DFT results

P2Se5 (P2_1/c), on the r2SCAN+rVV10 structure; an optimally tuned hybrid with spin-orbit coupling; calculated E_g (direct) 2.40 eV
β-UO3 (P2_1); HSE06+D3 (remark: it relaxed far from the starting structure); calculated E_g (direct) 3.40 eV; vs measured: band gap = 2.17 eV (experimental value quoted from Idriss)
RbSb (P2_12_12_1), on the r2SCAN+rVV10 structure; evGW0; calculated E_g (direct) 1.56 eV; vs measured: band gap = 0.88 eV
NdN (Fm-3m), on the r2SCAN structure; CAM-B3LYP (remark: 4f levels left out); calculated E_g (direct) 3.39 eV
CsSmGeSe4 (P212121); PBEsol (remark: 4f levels left out); calculated E_g (direct) 1.60 eV; vs measured: band gap = 2.2 eV
CsBi4Te6 (C2/m); MS2; calculated E_g (direct) 0.46 eV; vs measured: band gap = 0.1 eV (powder, 295 K, infrared diffuse reflectance)
alpha-CoI2 (P-3m1), on the r2SCAN+U+rVV10 structure; B3LYP (remark: it relaxed far from the starting structure); calculated E_g (direct) 2.67 eV
inverse spinel Fe2TiO4 (Imma); HSE06+D3 (remark: D3 may have made this false); calculated E_g (direct) 1.36 eV; vs measured: Fe2TiO4 (Fd-3m): band gap = 2.12 eV
erlichmanite (OsS2), on the r2SCAN structure; PBEsol-1/2; calculated E_g (direct) 1.39 eV
Tl2S (R3), on the r2SCAN+rVV10 structure; HSE06 with spin-orbit coupling; calculated E_g (direct) 1.34 eV; vs measured: band gap = 1.12 eV (anti-CdI2-type superstructure, optical absorption)
alabandite (MnS), on the r2SCAN structure; G₀W₀@r2SCAN; calculated E_g (direct) 3.18 eV
alpha-NaFeO2-type KBiSe2, on the r2SCAN+rVV10 structure; GLLB-SC; calculated E_g (direct) 2.66 eV; vs measured: KBiSe2 (alloy, Fm-3m): band gap = 0.84 eV (diffuse reflectance)
rock-salt SrSe (Fm-3m), on the r2SCAN+rVV10 structure; G₀W₀@r2SCAN; calculated E_g (direct) 4.62 eV; vs measured: smallest direct gap = 4.47 eV (single crystal, optical spectra)
BaMn2Sb2 (I4/mmm); vdW-DF2; calculated E_g (direct) 0.49 eV; vs measured: band gap = 0.41 eV (tetragonal ThCr2Si2-type, four-probe electrical resistivity)
ZnSO4·7H2O (P2_12_12_1); PBE0; calculated E_g (direct) 7.49 eV
Pb2V2O5(SeO3)2 (P-1), on the r2SCAN structure; r2SCANh; calculated E_g (direct) 3.45 eV